Calculated properties

1. Pb3S2I2 [C2/m]: PET-MAD-S 1.6 (machine-learned potential) compression modulus 19 GPa
2. Zn2GaMg [C2/m]: MACE-MPA-0 (machine-learned potential) compression modulus 53 GPa
3. ordered ZnSe0.25Te0.75 [R3m]: GGA-PBEsol compression modulus 53 GPa
4. Ti4InPb [C2/m], 2/2 superlattice: PET-OMat-S (machine-learned potential) compression modulus 98 GPa
5. MgIr2Sn2 [Pmmn]: MACE-MPA-0 (machine-learned potential) compression modulus 126 GPa
6. NbSe2H [R3m]: r²SCAN+D3(BJ) compression modulus 54 GPa
7. TiFeIrAl [F-43m]: PET-OMat-S (machine-learned potential) compression modulus 204 GPa
8. Mg2Zn4S4TeSe [Cm]: MACE-MPA-0 (machine-learned potential) compression modulus 53 GPa
9. ordered CaRhSi0.5Ge0.5N [P2_1/m], 2/2 superlattice: PET-OMat-S (machine-learned potential) compression modulus 110 GPa
10. Rb2ZrI6 [Fm-3m]: PET-OMat-S (machine-learned potential) compression modulus 9 GPa
11. SrNiPtGe [P2/c], 2/2 superlattice: PET-OMat-S (machine-learned potential) compression modulus 70 GPa
12. Fe3Co [Pmmn]: MEAM (force field) compression modulus 206 GPa
13. Cs2AuCuTeSe [Cm], 1/1 superlattice: GGA-PBEsol compression modulus 14 GPa
14. TaTiSi4 [P2/c], 2 + 2 superlattice: GGA-PBEsol compression modulus 174 GPa
15. ordered Hf0.5Ti0.5Nb2 [Amm2], 1/1 superlattice: PET-OMat-S (machine-learned potential) compression modulus 130 GPa
16. CoAg2NiAl4 [Pmmm]: MACE-MPA-0 (machine-learned potential) compression modulus 124 GPa
17. Nb5V5Pd2 [Pmmm], 1/1 superlattice: PET-OMAD-S (machine-learned potential) compression modulus 169 GPa
18. Ta6AlGa [C2/m], 2 + 2 superlattice: PET-OMAD-S (machine-learned potential) compression modulus 176 GPa
19. Bi2Se2ICl [P3m1], 2 + 2 superlattice: PET-OMat-S+D3(BJ) (machine-learned potential) compression modulus 23 GPa
20. Ti2Pt [I4/mmm]: GGA-PBEsol compression modulus 177 GPa
21. Ca3Zn [P4/mmm]: SevenNet-l3i5 (machine-learned potential) compression modulus 21 GPa
22. ordered SrAl0.5In0.5Bi2 [Pmma], 2/2 superlattice: GGA-PBEsol compression modulus 43 GPa
23. Ru2P2SeS [Pc], 2 + 2 superlattice: SevenNet-l3i5 (machine-learned potential) compression modulus 150 GPa
24. merenskyite (PdTe2): optB88-vdW compression modulus 51 GPa; vs experimental value: bulk modulus 62.9 GPa (trigonal layered CdI2-type, powder, 300 K, high-pressure XRD)
25. BaPt2CuAgAu [Pma2], 2/2 superlattice: PET-OMAD-S (machine-learned potential) compression modulus 108 GPa
26. TaRuCoPt [Pmmm]: MACE-MPA-0 (machine-learned potential) compression modulus 280 GPa
27. Co2Cu3Pd3 [Pmmm], 1 + 1 superlattice: MACE-MPA-0 (machine-learned potential) compression modulus 150 GPa
28. Y4Zn2MgAl [P4/mmm], 1 + 1 superlattice: PET-OMAD-S (machine-learned potential) compression modulus 54 GPa
29. MgCdAt4 [P2221], 2 + 2 superlattice: PET-MAD-S 1.6 (machine-learned potential) (remark: doubtful: it relaxed to a cell whose proportions differ from the given one's by over 8%) compression modulus 10 GPa
30. ordered Ba0.5Sr0.5MgPH [P3m1], 1/1 superlattice: PET-OMat-S (machine-learned potential) compression modulus 39 GPa
31. Pt4CoNi [P4/nmm], 2/2 superlattice: EAM (force field) compression modulus 244 GPa
32. MnAl2Ga [P6_3/mmc]: PET-OMat-S (machine-learned potential) compression modulus 102 GPa